DFT results

formula & symmetry & case & functional & remark & result & measured \\
\hline
SiS2-type BeBr$_2$ & - & +3% uniaxial strain along [001] & PBE+D3(BJ) & - & lattice constant a 5.511 Å; lattice constant b 10.30 Å; lattice constant c 5.664 Å; density 3.489 g/cm³; mean distance to the nearest neighbour 2.198 Å; shortest distance from Br to its first shell of neighbours 2.198 Å & BeBr2 (Ibam): a = 5.569, b = 10.405, c = 5.543 Å (diffraction, on the paper's own axes); unstrained BeBr2 (orthorhombic, Ibam): density = 3.465 g/cm³ (298 K) \\
Zn$_3$SSe$_2$ & Cmc2$_1$ & -4.5% biaxial strain in the (100) plane & MACE-MPA-0 (machine-learned potential) & - & energy relative to the unstrained cell 30.24 meV/atom; mean in-plane stress, positive in tension -4.549 GPa & - \\
ordered Mg$_{0.75}$Zn$_{0.25}$O & Pm-3m & - & GGA-PBE & without LO-TO splitting & highest zone-center phonon 506 cm-1 & - \\
Mo$_3$Ag & Pm-3n & - & LDA & without LO-TO splitting & highest zone-center phonon 240 cm-1 & - \\
RePt2Ni & P4/mmm & on the lattice of FePt2Ni & GGA-PBE & - & density of states within about 0.2 eV of the Fermi level 1.376 states/eV per atom; largest spin moment on one atom 0.000 μB & - \\
rhombohedral AgBiSe$_2$ & R-3m & - & HSE06@PBE & - & calculated band gap 0.8 eV & AgBiSe2 (P-3m1): band gap = 0.6 eV (at an unstated temperature) \\
ordered Ta$_{0.5}$Nb$_{0.5}$Co$_3$ & P4/mmm & +3% uniaxial strain along [001] & GGA-PBEsol & - & lattice constant a 3.553 Å; lattice constant c 7.385 Å; density 11.18 g/cm³; mean distance to the nearest neighbour 2.512 Å; shortest distance from Nb to its first shell of neighbours 2.512 Å; longest distance from Nb to its first shell of neighbours 2.561 Å & - \\
ordered WS$_{1.25}$Se$_{0.75}$ & P3m1 & -3% biaxial strain in the (0001) plane & GGA-PBE & - & hole mass (harmonic mean over directions) 1.382 m_e & - \\
SiO$_2$ & P6$_3$22 & +1.5% biaxial strain in the (11-20) plane & PBE+D3 & doubtful & hole mass (harmonic mean over directions) 1.721 m_e & - \\
ordered Ge$_{1.5}$Si$_{1.5}$N$_4$ & Pm & +0.75% uniaxial strain along [100] & PET-OMAD-S+D3(BJ) (machine-learned potential) & - & energy relative to the unstrained cell 0.465 meV/atom; uniaxial stress, positive in tension 1.788 GPa & - \\
RuCo$_2$Si$_6$ & P-3m1 & +3% uniaxial strain along [0001] & WC & - & density of states within about 0.2 eV of the Fermi level 0.328 states/eV per atom & - \\
Sc$_3$Ge$_2$Cl & P-3m1 & - & GGA-PBEsol & - & lowest optical phonon at the zone centre (negative if imaginary) 95.77 cm⁻¹ & - \\
Pb$_2$Se$_2$VO$_8$Cl & P2$_1$ & +0.75% shear strain between [010] and [100] & r²SCAN & - & hole mass (harmonic mean over directions) 3.607 m_e; energy relative to the unstrained cell 0.096 meV/atom; shear stress 0.230 GPa & - \\
CoZnO$_2$ & Cm & -0.75% biaxial strain in the (001) plane & rigid-ion Morse (force field) & - & energy relative to the unstrained cell 0.997 meV/atom; mean in-plane stress, positive in tension -1.816 GPa & - \\
AlTaTe$_4$ & P-6m2 & - & LDA & - & volume 26 Å³/atom & - \\
SnGe$_3$SeTe$_3$ & Cm & +1% biaxial strain in the (001) plane & SevenNet-0 (machine-learned potential) & - & energy relative to the unstrained cell 1.074 meV/atom; mean in-plane stress, positive in tension 0.585 GPa & - \\